We ran r²SCANh on MgSr15Ge16O48 (space group Cm) and found that its energy of formation is -2.42 eV/atom.
When Pt7Pd (space group Fm-3m) is calculated with r2SCAN, the energy of formation is -0.02 eV/atom.
We ran r2SCAN on ZrCu5Al7 (space group Imm2) and found that its energy of formation is -0.35 eV/atom.
When Bi2Sc3Te (space group P6_3/mmc) is calculated with r2SCAN, the energy of formation is -1.01 eV/atom.
We ran r²SCAN+rVV10 on In3Te4 (space group R-3m) and found that its energy of formation is -0.40 eV/atom.
We ran r²SCAN+rVV10 on Ta24B6OTe47 (space group Pm) (treated as non-magnetic) and found that its energy of formation is -0.51 eV/atom.
We ran HSE06 on copper antimony disulfide (space group Pnma) and found that its energy of formation is -0.29 eV/atom. Experimentally, it has a formation enthalpy of -127 kJ/mol (at 298 K, by electromotive force measurements).
When BaRhAgH6 (space group F-43m) is calculated with r2SCAN, the energy of formation is -0.31 eV/atom.
When Zn2CaBa3 (space group P4mm) is calculated with r²SCAN+rVV10, the energy of formation is -0.13 eV/atom.
When Ag2CaTe2 (space group P-3m1) is calculated with r²SCAN+rVV10, the energy of formation is -0.80 eV/atom.
We ran HSE06 on Fe2B2O5 (space group P-1) and found that its energy of formation is -2.12 eV/atom.
We ran PBEsol on Ti4CN (space group Imma) and found that its energy of formation is -1.06 eV/atom.